DFT results

With r²SCAN, we obtain for a neutral Ga vacancy (8-fold site) in Ti5Ga4 (space group P63/mcm) (36-atom cell) (remark: doubtful: the average over energy may be far from the value at the Fermi level itself, and can even change the other way) a mean density of states in a window of roughly ±0.4 eV centred on EF of 0.991 states/eV per atom.

With r2SCAN+rVV10, we obtain for a freestanding sheet of Sc₂Te₃ (space group R-3m) (layer number N = 1) an ionisation energy of 5.53 eV.

With PET-OMat-S (machine-learned potential), we obtain for a neutral arsenic-site vacancy in Ga₂Al₂N₃As (space group P3m1) (supercell size: 32 atoms, reference: pure elements) an E_f of -1.29 eV.

With PBE+D3, we obtain for NaGeN (space group P6₃mc) (remark: doubtful: it includes the strain energy of another functional's geometry) a ΔEf of -0.28 eV atom⁻¹.

With GGA-PBEsol, we obtain for PaPt3 (space group P63/mmc) a mean density of states in a window of roughly ±0.2 eV centred on EF of 0.457 states/eV per atom, a shear modulus (VRH average) of 66.27 GPa, a Young's modulus E in the Hill approximation of 181.4 GPa, an elastic tensor component C11 of 375.9 GPa, an elastic tensor component C12 of 193.8 GPa and an elastic tensor component C13 of 159.8 GPa.

Calculations on a chlorine-for-sulfur substitution (site 3 of 3) in a sheet of Hf₃TaS₃Se₅ (doped with 11.1% chlorine) with LDA yield a ⟨dNN⟩ (dopant site, 3-fold coordination) of 2.606 Å and an areal strain based on area per atom of 0.150 %.

Calculations on alpha-MoO₃ (space group Pnma) with vdW-DF-cx yield a calculated lowest direct bandgap of 2.553 eV. In experiments on MoO3 (orthorhombic alpha-MoO3, Pnma), the smallest direct gap is 3.2 eV (nanostructure, diffuse reflectance spectroscopy).

Calculations on the (1 1 0) surface of KHg₂ (space group Imma) (d_slab = 8.6 Å) with r²SCAN (remark: doubtful) yield an average nearest-neighbour interatomic distance of 3.203 Å and a separation of the closest pair of atoms of 3.024 Å.

With GGA-PBEsol, we obtain for neutral calcium on the tin site in Ca₃SnSe₄ (space group Pmmm) (supercell size: 32 atoms, reference: pure elements) an E_f of -3.29 eV.

With GGA-PBEsol, we obtain for the (11-20) surface of SrMn₂As₂ (space group P-3m1) (d_slab = 7.9 Å) (remark: not the ground state) a specific surface energy of 0.92 J m⁻².

With GGA-PBE, we obtain for a neutral nitrogen-site vacancy (site 2 of 2) in β-Ge₃N₄ (cell size N_atoms = 28) a calculated widest DOS gap near the Fermi level EF of 0.457 eV and a calculated energy gap between occupied and unoccupied states of 0.000 eV.

With PBE+D3(BJ), we obtain for a freestanding sheet of ordered InTe₀.₂₅Se₀.₂₅S₀.₅ (space group Cm) (layer number N = 1) an average nearest-neighbour interatomic distance of 2.597 Å, a z_max − z_min of the atomic positions of 5.665 Å, a unit-cell parameter a of 4.028 Å and a b lattice parameter of 6.927 Å.

Calculations on the (0 0 1) surface of IrCo (space group C2/m) (d_slab = 8.6 Å) with GGA-PBEsol (remark: doubtful) yield a mean density of states in a window of roughly ±0.2 eV centred on EF of 1.693 states/eV per atom.

With GGA-PBE, we obtain for the (1 0 0) surface of WGeSi (space group I4mm) (d_slab = 9.9 Å) a mean density of states in a window of roughly ±0.2 eV centred on EF of 0.586 states/eV per atom.

Calculations on the (0 1 0) surface of TiPtSi (space group Pnma) (d_slab = 5.7 Å) with GGA-PBEsol yield an average nearest-neighbour interatomic distance of 2.445 Å, a separation of the film's two opposite outermost atomic planes of 4.109 Å and a separation of the closest pair of atoms of 2.322 Å.

With GGA-PBEsol, we obtain for a gallium-for-magnesium substitution in B4 MgO (1-in-18 replacement) a unit-cell parameter a of 3.297 Å, a length of lattice vector c of 5.088 Å, a ⟨dNN⟩ (dopant site, 4-fold coordination) of 1.913 Å and a per-atom volume change ΔV/V0 of 1.190 %.

With r²SCAN, we obtain for ordered CdAl₀.₅Ga₁.₅S₄ (space group C2) (remark: doubtful) a directionally averaged hole effective mass (harmonic mean) of 0.586 mₑ.

Calculations on the (11-20) surface of K₄ZnP₂ (space group R-3m) (d_slab = 11.3 Å) with MACE-MPA-0 (machine-learned potential) yield a specific surface energy of 0.29 J m⁻².

Calculations on Te substituting for Se in Cu3VSe4 (space group P-43m) (1 in 16) with GGA-PBEsol yield a substitution energy E_sub of 0.54 eV.

With GFN1-xTB (tight binding), we obtain for a neutral sulfur-site vacancy (site 3 of 4) in Mo₃ReS₈ (space group Pmm2) (cell size N_atoms = 24) (remark: doubtful: it relaxed to a cell whose proportions differ from the given one's by over 8%) a mean density of states in a window of roughly ±0.4 eV centred on EF of 0.281 states/eV per atom.

With r2SCAN+rVV10, we obtain for Ti3GeO8 (space group Imm2) (remark: doubtful: it includes the strain energy of another functional's geometry) a ΔEf of -2.92 eV atom⁻¹.

Calculations on the (1 1 0) surface of NbRu₂Al (space group P4/mmm) (d_slab = 4.3 Å) with GGA-PBE yield a calculated Eg of 0.00 eV.

Calculations on ZrSiO₄ (space group I-4m2) with SevenNet-0 (machine-learned potential) yield a cell volume per atom of 11.9 A^3/atom. Measurements on ZrSiO4 (I41/amd) find a volume of 10.86 Å³/atom (diffraction).

Calculations on an antimony-for-sulfur substitution (site 3 of 3) in HfSSe (space group P3m1) (1-in-12 replacement) with PBE+D3(BJ) yield a substitution energy E_sub of 3.26 eV.

With GGA-PBEsol, we obtain for the (1 0 0) surface of NbW₂Mo₃ (space group C2/m) (d_slab = 9.5 Å) a mean density of states in a window of roughly ±0.2 eV centred on EF of 0.807 states/eV per atom.

Calculations on a freestanding sheet of Sc₂Se₂Te (space group R-3m) (layer number N = 1) with rVV10 yield an average nearest-neighbour interatomic distance of 2.725 Å, a z_max − z_min of the atomic positions of 6.551 Å and a unit-cell parameter a of 4.013 Å.

Calculations on MgMnO₃ (space group R-3) with LAK yield a maximum site-projected spin moment of 2.819 Bohr magnetons. Experimentally, it has an ordered moment of 2.527 μB (for Mn, 3 K, powder neutron diffraction).

Calculations on the (0 1 0) surface of TiSiO₄ (space group Pmn2₁) (d_slab = 9.0 Å) with r²SCAN yield an ionisation energy of 8.00 eV.

With PBE0@PBE, we obtain for the (0001) surface of β-Si3N4 (space group P63/m) (7.3 Å film) an ionisation energy of 7.06 eV.

With GGA-PBE, we obtain for a neutral silicon self-interstitial in HfPtSi (space group F-43m) (cell size N_atoms = 24) a maximum atomic displacement in the host lattice of 0.292 Å.

Calculations on ordered PbS₀.₈Se₀.₂ (space group C2/m) with GGA-PBE yield a ΔEf of -0.55 eV atom⁻¹.

Calculations on O substituting for N in Al2GaBNP3 (space group Amm2) (1 in 4) with GGA-PBE (remark: doubtful) yield a net spin magnetisation per cell of 0.109 Bohr magnetons and a maximum site-projected spin moment of 0.058 Bohr magnetons.